hexagonal ZnSe, at a pressure of 0.5 GPa by PET-OMat-S (machine-learned potential) → directionally averaged lattice thermal conductivity κ<sub>L</sub> at room temperature 14.28 W/m·K, κ<sub>lat</sub> ⊥ c at room temperature 14.05 W/m·K, lattice thermal conductivity κ<sub>L</sub> along c at room temperature 14.73 W/m·K, isotropic average of the lattice thermal conductivity tensor at room temperature in the absence of isotopic disorder 14.96 W/m·K; vs experimental value: ZnSe (F-43m) at ambient pressure: thermal conductivity 19 W/(m K) (300 K), thermal conductivity 18 W/(m K) (300 K, CVD material); ZnSe (cubic, F-43m) at ambient pressure: thermal conductivity 18 W/(m K) (single crystal)
AlBN2 (space group R3m), -0.8% biaxial strain in the (0001) plane by PBEsol → ε<sub>⊥</sub> (normal to the (0001) plane) 0.240 %
W<sub>2</sub>Al<sub>3</sub> (space group #139) by PBEsol → electronic density of states near the Fermi level (within about 0.2 eV) 0.486 states/eV per atom, G<sub>VRH</sub> 65.71 GPa, polycrystalline Young's modulus (Hill) 173.9 GPa, single-crystal elastic constant C11 190.8 GPa, single-crystal elastic constant C12 165.8 GPa, single-crystal elastic constant C13 118.7 GPa
tetragonal CsO<sub>2</sub> by MACE-MPA-0 (machine-learned potential) → volume 24.4 A^3/atom; vs experimental value: volume 24.55 Å³/atom (diffraction)
hexagonal TiB<sub>2</sub>, at a pressure of 5 GPa by PBEsol → computed E<sub>g</sub> 0.00 eV; vs experimental value: TiB2 (P6/mmm) at ambient pressure: band gap 0 eV (a metal, no gap)
Ba<sub>3</sub>PbF<sub>8</sub> (space group #221) by PET-OMAD-S (machine-learned potential) → G<sub>VRH</sub> 18.72 GPa, polycrystalline Young's modulus (Hill) 50.76 GPa, ω<sub>max</sub>(Γ) of the simulation cell 308.6 cm^-1, enthalpy of mixing ΔH<sub>mix</sub> from the Fm-3m end members PbF<sub>2</sub> and BaF<sub>2</sub> 2.489 meV per atom, Poisson's ratio (Hill) 0.356, polycrystalline longitudinal elastic wave velocity v<sub>l</sub> 3.850 km/s
NbTaMo2 (space group Cmmm) by LDA → volume 15.9 A^3/atom
NiAs-type IrSn by PBEsol → in-plane ρλ product 9.989 10⁻¹⁶ Ω m², ρλ product along [001] 14.72 10⁻¹⁶ Ω m²
InAuAgSb (space group #156) by PET-OMat-S (machine-learned potential) → volume 23.9 A^3/atom
NbMo (space group Pm-3m) by PBE (remark: doubtful) → average Fermi velocity 8.193 10⁵ m/s
LiZn (space group #51) by PET-OMAD-S (machine-learned potential) → volume 14.3 A^3/atom; vs experimental value: LiZn (Fd-3m): volume 15.14 Å³/atom (diffraction)
fluorite-type LaH2 (space group Fm-3m), -1% biaxial strain in the (001) plane by r2SCAN (remark: without LO-TO splitting) → ω<sub>max</sub>(Γ) 971 cm^-1
SrCa<sub>3</sub>Zn<sub>2</sub>N<sub>4</sub> (space group #38) by PBEsol → conduction-band effective mass 1.28 m₀
AlGaN<sub>2</sub> (space group #166) by LDA (remark: doubtful) → harmonic average of the effective mass of holes over crystal directions 0.912 m₀
cubic diamond (C), biaxial ε<sub>∥</sub> = +1%, (001) plane by PBEsol → wavenumber of the lowest-lying optical phonon at the Brillouin zone centre (negative if imaginary) 1281 cm^-1, mean high-frequency relative permittivity 5.902, directionally averaged lattice thermal conductivity κ<sub>L</sub> at room temperature 2172 W/m·K, κ<sub>lat</sub> ⊥ c at room temperature 2168 W/m·K, lattice thermal conductivity κ<sub>L</sub> along c at room temperature 2181 W/m·K, isotropic average of the lattice thermal conductivity tensor at room temperature in the absence of isotopic disorder 3033 W/m·K; vs experimental value: unstrained C (Fd-3m): thermal conductivity 2200 W/(m K) (300 K); unstrained C (diamond, Fd-3m): electronic permittivity 5.5 (table mostly at 300 K), thermal conductivity 19.5 W/(cm K) (polycrystal, 298 K, CVD, 0.5 mm thick, 30 um grains, steady-state heat flow), thermal conductivity 2000 W/(m K)
alpha-Ti, biaxial ε<sub>∥</sub> = +1.5%, (0001) plane by PBEsol → in-plane ρλ product 11.72 10⁻¹⁶ Ω m², ρλ product along [001] 10.43 10⁻¹⁶ Ω m², strain energy 4.585 meV per atom, average in-plane stress (tensile positive) 2.899 GPa
hexagonal close-packed Zn by PBEsol → electronic density of states near the Fermi level (within about 0.2 eV) 0.181 states/eV per atom, average Fermi velocity 14.29 10⁵ m/s
fluorite CeO<sub>2</sub>, biaxial ε<sub>∥</sub> = -2%, (001) plane by PBEsol → strain energy 14.18 meV per atom, average in-plane stress (tensile positive) -8.446 GPa
PtCu<sub>2</sub> (space group #71) by r2SCAN → electronic density of states near the Fermi level (within about 0.2 eV) 0.379 states/eV per atom, average Fermi velocity 6.952 10⁵ m/s
rock-salt YS (space group Fm-3m) by revTPSS → electronic density of states near the Fermi level (within about 0.4 eV) 0.428 states/eV per atom
SrCd<sub>2</sub>Ga<sub>2</sub> (space group #139) by PBEsol → electronic density of states near the Fermi level (within about 0.2 eV) 0.349 states/eV per atom, G<sub>VRH</sub> 31.81 GPa, polycrystalline Young's modulus (Hill) 79.75 GPa, single-crystal elastic constant C11 100.6 GPa, single-crystal elastic constant C12 16.78 GPa, single-crystal elastic constant C13 38.83 GPa
alpha-GeTe (space group R3m) by r2SCAN (remark: without LO-TO splitting) → ω<sub>max</sub>(Γ) 156 cm^-1; vs experimental value: highest zone-centre phonon 123 cm⁻¹ (Raman)
CaMg<sub>2</sub>C<sub>3</sub>N<sub>6</sub> (space group #12) by PBEsol → incompressibility 93 GPa
Ru2Ti3 (space group I4/mmm) by r2SCAN → incompressibility 196 GPa
MgZnO<sub>2</sub> (space group #115) by MACE-MPA-0 (machine-learned potential) → volume 12.3 A^3/atom
Mg3ScB8 (space group P6/mmm) by PET-OMAD-S (machine-learned potential) → E<sub>f</sub> -0.32 eV per atom
Pt (space group #225), biaxial ε<sub>∥</sub> = -1.5%, (001) plane by LDA → electronic density of states near the Fermi level (within about 0.2 eV) 1.752 states/eV per atom, average Fermi velocity 4.331 10⁵ m/s, direction-averaged Drude plasma frequency 9.038 eV, unscreened plasma energy in the basal plane 9.071 eV, intraband plasma frequency ω<sub>p</sub> (E ∥ c) 8.971 eV, mean ρ<sub>0</sub> × λ over crystal directions 3.441 10⁻¹⁶ Ω m²; vs experimental value: unstrained Pt (Fm-3m): plasma energy 6.6 eV (300 K, infrared Drude fit), plasma energy 5.15 eV (Drude fit by eye to infrared optical constants)
GaInN<sub>2</sub> (space group #166) by PBEsol → G<sub>VRH</sub> 110.6 GPa, polycrystalline Young's modulus (Hill) 279.9 GPa, single-crystal elastic constant C11 358.9 GPa, single-crystal elastic constant C12 138.1 GPa, single-crystal elastic constant C13 95.30 GPa
TiVC<sub>2</sub> (space group #115), using the TiSiC<sub>2</sub> cell parameters by PBEsol → computed E<sub>g</sub> 0.00 eV
CaPb2Bi2 (space group P-3m1) by LDA → single-crystal elastic constant C11 42.39 GPa, single-crystal elastic constant C12 46.66 GPa, single-crystal elastic constant C13 34.23 GPa, single-crystal elastic constant C33 48.31 GPa, single-crystal elastic constant C44 2.87 GPa
rock salt CaS, biaxial ε<sub>∥</sub> = -0.8%, (111) plane by GW (G0W0 from PBE) → computed E<sub>g</sub>^dir 4.944 eV; vs experimental value: unstrained CaS (Fm-3m): smallest direct gap 5.34 eV
TiAgAl<sub>2</sub> (space group #187) by r2SCAN (remark: doubtful) → electron-phonon mass enhancement parameter λ 0.398